Simulation summary

B20 CoGe (001) surface in P2$_{1}$3, cubic, 4.6 Å film; PBE (remark: doubtful: it includes the strain energy of another functional's geometry); surface energy: 1.23 J/m²
S1 Se1 Zr1 in P-6m2, hexagonal, neutral Se monovacancy, 24-atom cell; optB88-vdW; density of states within about 0.4 eV of the Fermi level: 0.391 states/eV per atom
As1 Cs1 F6 (11-20) surface in R-3, rhombohedral, 11.1 Å film; MS2; computed smallest direct gap: 6.230 eV
Mo1 Se1 Te1, 2D sheet; rSCAN (remark: doubtful); electron affinity: 3.68 eV
Ga1 In1 O3 in R3c, rhombohedral; PBEsol; density: 6.981 g/cm³; mean distance to the nearest neighbour: 1.979 Å; lattice constant a: 5.268 Å; lattice constant c: 13.81 Å; mean distance from Ga to its 6 nearest neighbours: 2.025 Å
Ge2SiC3 in Cm, (010) surface, 9.6 Å film; RPBE (remark: doubtful: it includes the strain energy of another functional's geometry); surface energy: 0.86 J/m²
C5 Hf8 in R-3m, rhombohedral, substitutional Ta impurity at the Hf site (3-fold site), 12.5% Ta; PBEsol (remark: doubtful: the average over energy may be far from the value at the Fermi level itself, and can even change the other way); density of states within about 0.4 eV of the Fermi level: 0.332 states/eV per atom
Fe6 Ge6 Ti1 in P6/mmm, hexagonal, substitutional Si impurity at the Ge site (site 1 of 3), 16.7% Si; PBEsol; density of states within about 0.4 eV of the Fermi level: 0.958 states/eV per atom; spin polarisation near the Fermi level: -30.72 %; net spin moment of the cell: 8.751 μB; largest spin moment on one atom: 1.486 μB
Pb5 S3 Se1 Te1 (11-20) surface in R3m, rhombohedral, 4.3 Å film; HSEsol; computed band gap: 2.08 eV
hcp Hf (10-10) surface, 13.9 Å film; PBE; computed band gap: 0.00 eV; vs measured: bulk Hf (P63/mmc): band gap = 0 eV (a metal, no gap)
As1 Br1 Zr1 in P3m1, trigonal, 2D sheet, 1 layer; PBE+D3(BJ); computed band gap: 1.66 eV
Ga4 Pb1 Si1 in R3m, rhombohedral, substitutional As impurity at the Pb site, 1 in 4; AM05; density of states within about 0.4 eV of the Fermi level: 0.373 states/eV per atom